Calculated properties

Calculations on Mg2BiI in R-3m with r2SCAN yield a minimum directional electron effective mass of 0.28 m₀, an electron effective mass in the heaviest direction of 0.94 m₀, an electron density-of-states effective mass of 1.40 m₀, an energy separation to the next conduction band at the CBM of 0.43 eV, a minimum CB to CB+1 separation ΔE_min around the CBM of 0.12 eV and a smallest principal effective mass of holes of 0.49 m₀.

Calculations on Sc₂RhIr in Fm3̄m with PBEsol yield a net magnetic moment μ of 0.00 Bohr magnetons per atom.

Calculations on KNa(BH₄)₂ in P4̄m2 with r2SCAN+rVV10 yield a mass density of 1.09 g/cm³, a decomposition energy ΔE_d (compound minus competing phases) of 34 meV atom⁻¹ and a cohesive energy (E_coh) of 3.17 eV per atom.

With PBEsol, we obtain for Rb₄Tl₅Bi₃F₁₈ in P3 an E_f of -2.27 eV per atom.

Calculations on Na₃In(PO₄)₂ in P2₁/c with r2SCAN yield an E_f of -2.38 eV per atom.

With PBEsol, we obtain for MgAg4 in I4/m a ρ(300 K) of 2.8 μΩ-cm.

With r2SCAN+rVV10, we obtain for Mo2Si3 in I4/mmm a net magnetic moment μ of 0.00 Bohr magnetons per atom.

With r2SCAN, we obtain for CaAg₂Si₂ in I4/mmm a ρ(300 K) of 8.9 μΩ-cm.

With PBEsol, harmonic, we obtain for SrMgBiH in R3̄m (element: Sr) a Sr RMS thermal displacement per Cartesian direction at 298 K from PBEsol of 0.134 Å.

With r2SCAN, we obtain for W₂TcAlSi₅ in I4mm a net magnetic moment μ of 0.00 Bohr magnetons per atom.

Calculations on HgMoO4 in C2/c with HSE06 yield a cell volume per atom of 14.2 Å³ per atom. As measured, it has a volume of 13.58 Å³/atom (diffraction).

With PBEsol, we obtain for PaRuPd₂ in P4/mmm a cell volume per atom of 16.5 Å³ per atom.

With r2SCAN, from the optical spectrum, we obtain for AgIBr in P1̄ (wavelength: 700, thickness: 10) a plasma frequency ω_p of the free electrons of 3.51 eV.

With r2SCAN+rVV10, we obtain for Ni₂H₃AsO₆ in Cm a net magnetic moment μ of 0.00 Bohr magnetons per atom.

With r2SCAN+rVV10, we obtain for Zn₄TeCl₆ in F4̄3m a cell volume per atom of 31.8 Å³ per atom.

Calculations on AgBrF4 in I4/mcm with DD-r2SCANH with spin-orbit coupling yield a calculated band gap E_g of 4.52 eV.

With HSE06, we obtain for spinel GeSi₂N₄ a net magnetic moment μ of 0.00 Bohr magnetons per atom.

With r2SCAN, we obtain for BaAu₃Ga in P4/nmm a bandwidth of hyperbolic dispersion of 0.00 eV, a C* of 6, a L* value of 73, a CIELAB a* of -1, a CIELAB b* of -6 and a minimum plasma energy over polarizations of 3.19 eV.

Calculations on Bi₃ScO₆ in R3̄ with r2SCAN yield a static dielectric constant of 30.5.

With PBEsol, we obtain for Zr₆CuBi₂ in P6̄2m a phonon-limited resistivity along the most conductive direction at room temperature of 32.47 μΩ-cm, an electrical resistivity anisotropy ratio (max/min) of 4.11, a phonon-limited electrical resistivity at 77 K from the Ziman formula of 11.16 μΩ-cm, a temperature coefficient of the phonon-limited resistivity at room temperature of 0.36 % per K, a Drude relaxation time at room temperature of 9.9 fs and a plasma frequency (PBEsol) of 2.75 eV.

Calculations on Ba₄PtHg₃ in P4/mmm with r2SCAN+rVV10, from the optical spectrum yield a plasma frequency ω_p of the free electrons of 4.05 eV.

With r2SCAN+U, we obtain for La2CoGaO6 in R-3 (temperature: 300) a 4-phonon to total scattering rate ratio τ_4ph⁻¹/τ_tot⁻¹ for heat-carrying modes (phonon BTE, r2SCAN+U, 300 K) of 15 % and a mean free path at which the normalized cumulative κ_ph reaches 0.5 at room temperature in r²SCAN+U BTE calculations of 5.1 nm.

Calculations on HfWAs₄ in Cm with r2SCAN+rVV10 yield a calculated band gap E_g of 0.00 eV.

With HSE06, we obtain for Na₂TlAgBr₄ in P4/mmm a calculated direct gap E_g^dir of 2.38 eV.